[r²SCAN+rVV10] CoGaSb₂ in Pm: density = 6.81 g/cc, energy relative to competing phases = 114 meV/atom, cohesive energy E_c = 3.47 eV/atom, DOS at the Fermi level = 0.27 per eV per atom
[G0W0 from HSE06] CdF₄Na₄O in I4/mmm: lowest direct HSE06+G0W0 bandgap = 4.11 eV, smallest vertical gap relative to the band gap E_g, both from HSE06-based G₀W₀ = 1.73 eV
[r2SCAN meta-GGA] Co₂LiO₄ in Fd3̄m: volume per atom = 8.9 A^3/atom
[r²SCAN+U] CuLuO₃ in Pnma: bulk modulus B_0 = 196 GPa
[r²SCAN+rVV10] CoSiTe₄ in P4/mmm: heat of formation = 0.10 eV/atom
[r²SCAN+U] La5Ti4OsO18 in R3: volume per atom = 12.5 A^3/atom
[DD-RSH-CAM with spin-orbit coupling] niobium dioxyfluoride in R3m: calculated band gap = 5.32 eV; vs expt.: NbO2F (alloy, Pm-3m): band gap = 3.1 eV (diffuse reflectance)
[r²SCAN+U+rVV10] CoNbO₆Sn in P321: calculated minimum direct energy gap = 2.39 eV
[PBEsol+DMFT at 600 K with a fixed double counting] HoMn₁₂ in I4̄m2 (remark: 4f levels left out; 4f moments left out): percentage of magnetic-ion-derived states at the poorer edge of the DMFT gap E_g, reported as 0 if E_g is zero or set by a wide band = 0.00 %, mean long-time local moment on manganese in dynamical mean-field theory = 3.23 μ_B
[r2SCAN meta-GGA] AlHf₂Mn₃ in R3̄m: largest atom-resolved magnetic moment = 3.25 μ_B, net magnetization = 0.00 T, spin polarization ratio at the Fermi energy (absolute value) = 0.00 %, energy of the lowest non-ferromagnetic order relative to the ferromagnetic state = -85.3 meV per magnetic atom
[r²SCAN+U] Ni₂O₅W in P1̄: volume per atom = 10.5 A^3/atom
[r²SCAN+rVV10] Ta2SbO7 in P21: heat of formation = -2.66 eV/atom
[r2SCAN meta-GGA] MoNTa in P4/nmm: density = 13.06 g/cc, energy relative to competing phases = 19 meV/atom, cohesive energy E_c = 7.01 eV/atom, DOS at the Fermi level = 0.23 per eV per atom
[r2SCAN meta-GGA] O₆OsPb₂Sc (0001) surface in R3: E_surf = 0.04 J/m2
[r²SCAN+rVV10] AgBi₂Te₄ in P1: density = 7.77 g/cc, energy relative to competing phases = 14 meV/atom, cohesive energy E_c = 2.81 eV/atom, DOS at the Fermi level = 0.11 per eV per atom
[r2SCAN meta-GGA] Ge3MoN4 in P63: density = 4.03 g/cc, energy relative to competing phases = 372 meV/atom, cohesive energy E_c = 4.45 eV/atom
[r²SCAN with spin-orbit coupling, self-consistent] Al₂CoMn₅Ta₄ in C2/m: MCA constant K from self-consistent r2SCAN calculations = 3.72 MJ/m³, MAE per magnetic atom (r2SCAN, self-consistent) = 0.657 meV
[PET-MAD, harmonic, on a structure that the potential relaxed and DFT didn't] NbZn in P4/mmm: MLIP-predicted lowest ω_opt(Γ) (< 0 if imaginary) = 169 cm^-1, MLIP highest zone-center phonon frequency without the non-analytical correction = 243 cm^-1, lowest vibrational wavenumber among modes that double the unit cell (machine-learned force field, negative when imaginary) = 49 cm^-1, largest imaginary phonon frequency from a machine-learning potential (given as negative, 0 if none) = 0 cm^-1, maximum phonon frequency (machine-learning potential) = 249 cm^-1, ⟨ω_ph⟩ (ML potential) = 162 cm^-1
[r2SCAN meta-GGA] Co₃In₂RhTi₂ in Pn3̄m: bulk modulus B_0 = 159 GPa
[r2SCAN meta-GGA] Mn2Fe in I4/mmm: heat of formation = 0.05 eV/atom
[HSE06 hybrid DFT] Cl₂GdLi in P6₃/mmc: calculated band gap = 0.22 eV
[r2SCAN meta-GGA] In₂N₂W in P6̄: total magnetic moment per atom = 0.00 μB per atom
[r2SCAN meta-GGA] BaCNi in C2/m (remark: the magnetic order is undecided): total magnetic moment per atom = 0.00 μB per atom
[r2SCAN meta-GGA] Be6P3N in P-1: total magnetic moment per atom = 0.00 μB per atom